First-principles data

* CsI in Fm-3m, neutral Cs vacancy, 32-atom cell: DFT-PBEsol mean outward relaxation of the nearest neighbours around the defect 0.141 Å, largest host-atom relaxation distance 0.141 Å
* Mg$_{2}$CdZnO$_{4}$ in P4/mmm, neutral Cd-on-Mg antisite defect (Cd$_{Mg}$), 32-atom cell: PBE+U theoretical largest energy gap near the Fermi level 0.257 eV, theoretical electronic gap between occupied and empty levels 0.257 eV
* nitratine (sodium nitrate) in R$\bar{3}$c: rSCAN (remark: doubtful: it includes the strain energy of another functional's geometry) formation energy -1.0 eV/atom; vs measured: formation enthalpy -466.68 kJ/mol (298 K)
* dinickel germanide (Ni$_{2}$Ge) in P6$_{3}$/mmc, Cd on the Ge site (Cd$_{Ge}$), 25% Cd: DFT-PBE lattice parameter a 4.104 Å, c lattice constant 5.115 Å, average nearest-neighbor distance at the 11-coordinate dopant site 2.633 Å, atomic volume change ΔΩ/Ω$_{0}$ 4.298 %
* Ta$_{2}$SiGe in Imm2, Bi on the Si site (Bi$_{Si}$), 1 in 8: MACE-MPA-0 (machine-learned potential) (remark: doubtful: it relaxed to a cell whose proportions differ from the given one's by over 8%) substitutional energy 2.8 eV
* Cs2AgBiI5Br in I4mm: DFT-PBEsol (remark: doubtful: the cell and its end members may not have kept one structure) E$_{mix}$ (ref. Cs$_{2}$AgBiBr$_{6}$ and Cs$_{2}$AgBiI$_{6}$, both Fm$\bar{3}$m) 3.867 meV/atom
* barium monosilicide (BaSi) in Cmcm, (100) facet, 5.0 Å film: PET-OMat-S (machine-learned potential) E$_{surf}$ 0.5 J m⁻²
* Sr$_{2}$CdHg in Fm$\bar{3}$m: DFT-PBE mean density of states in a window of roughly ±0.4 eV centred on E$_{F}$ 0.722 states/eV per atom, orientationally averaged unscreened plasma frequency 4.614 eV, ⟨ρλ⟩ (orientational average) 15.59 10⁻¹⁶ Ω m², E$_{mix}$ (ref. SrCd and SrHg, both Pm$\bar{3}$m) 3.636 meV/atom
* La$_{4}$CrWO$_{12}$ in Amm2: DFT-PBEsol formation energy -2.9 eV/atom
* In3Sb3SeTe5S3 in Cm: PBE+D3 E$_{mix}$ (ref. In$_{3}$Sb$_{3}$SeTe$_{8}$ and In$_{3}$Sb$_{3}$SeS$_{8}$, both Cm) 22.98 meV/atom
* (11$\bar{2}$0) Mg$_{3}$ZnSe$_{4}$ surface in R$\bar{3}$m, 7.6 Å film: DFT-PBEsol E$_{surf}$ 0.6 J m⁻²
* Al$_{2}$AsP in P3m1, neutral Al vacancy (V$_{Al}$) (next to 3 As and 1 P), 36-atom cell, from the pure elements: PBE+D3(BJ) (remark: doubtful: it includes the strain energy of another functional's geometry) ΔE$_{f}$ 4.2 eV
* MgCd$_{2}$ZnO$_{4}$ in P3m1: MACE-MPA-0 (machine-learned potential) elastic stiffness c44 19.75 GPa
* SnGeSSe$_{3}$, freestanding sheet: LAK (remark: doubtful) CBM depth below vacuum 5.3 eV
* RuIr in P$\bar{6}$m2: DFT-PBEsol cell volume per atom 14 Å3/atom
* (001) B1 magnesium oxide surface, 12.6 Å film: DFT (r2SCAN) ionization potential 5.5 eV; vs measured: MgO (Fm-3m): ionisation energy 9.1 eV (UPS)
* (11$\bar{2}$0) Li$_{2}$NbBiO$_{6}$ surface in R$\bar{3}$, 10.4 Å film: HSE06@PBE CBM depth below vacuum 6.0 eV
* CrVSe$_{2}$Te$_{2}$ in P$\bar{6}$m2, neutral Te-on-Cr antisite defect (Te$_{Cr}$), 24-atom cell, from the pure elements: rev-vdW-DF2 ΔE$_{f}$ 3.5 eV
* Hf$_{4}$TiCN$_{4}$ in Cm, neutral native C interstitial (C$_{i}$), 30-atom cell, from the pure elements: DFT-PBE ΔE$_{f}$ 3.7 eV
* zirconium titanate (ZrTiO$_{4}$) in C2/m: DFT-PBE theoretical E$_{g}$ 2.7 eV; vs measured: ZrTiO4 (alloy, Pbcn): band gap 3.65 eV (diffuse reflectance at room temperature)
* Cu2As in P4/nmm: DFT (LDA) (remark: doubtful: it includes the strain energy of another functional's geometry) formation energy 0.1 eV/atom
* Ni$_{3}$Tl$_{2}$S$_{2}$ in R$\bar{3}$m, Cl on the S site (Cl$_{S}$), 25% Cl: DFT-PBE (remark: doubtful: the average over energy may be far from the value at the Fermi level itself, and can even change the other way) mean density of states in a window of roughly ±0.4 eV centred on E$_{F}$ 0.583 states/eV per atom
* (100) BiAlO$_{3}$ surface in C2/m, 11.8 Å film: revTPSS CBM depth below vacuum 3.4 eV
* lutetium oxide (Lu$_{2}$O$_{3}$) in R$\bar{3}$c: r²SCAN+D3(BJ) theoretical E$_{g}$ 4.6 eV; vs measured: Lu2O3 (cubic, Ia-3): band gap 5.8 eV
* Ga$_{4}$TeSe$_{2}$S in P3m1, Ge on the Ga site (Ge$_{Ga}$) (site 1 of 4), 1 in 16: DFT (LDA) theoretical electronic gap between occupied and empty levels 0.000 eV
* tetragonal hafnium oxide, Y on the Hf site (Y$_{Hf}$), under +0.75% of biaxial strain in the (001) plane, 1 in 8: r²SCAN+rVV10 (remark: doubtful: it includes the strain energy of another functional's geometry) substitutional energy 2.5 eV
* (010) LuScAlN$_{3}$ surface in Imm2, 4.5 Å film: DFT (LDA) ionization potential 3.6 eV
* (110) zinc-blende boron phosphide surface in F$\bar{4}$3m, 4.8 Å film: DFT-PBEsol average nearest-neighbor distance ⟨d$_{NN}$⟩ 1.923 Å, extent of the slab's atomic coordinates along the surface normal 3.534 Å, minimum nearest-neighbour distance 1.915 Å
* NbVC in P2$_{1}$/m: SevenNet-0 (machine-learned potential) (remark: without LO-TO splitting) highest-frequency Γ mode without LO–TO splitting 605 cm⁻¹
* (10$\bar{1}$0) δ-Al$_{3}$Ni$_{2}$ surface, 7.0 Å film: DFT-PBE electron work function 4.5 eV
* HfZr3Se8 in P-3m1, sheet, 3 layers: PBE0@PBE ionization potential 6.3 eV
* lanthanum arsenate (LaAsO$_{4}$) in I4$_{1}$/amd: DFT-PBE elastic stiffness c44 39.27 GPa, ν$_{VRH}$ 0.347, polycrystalline longitudinal sound velocity 5.509 km s⁻¹, v$_{t}$ (polycrystal) 2.664 km s⁻¹, Θ$_{D}$ (elastic) 358.4 K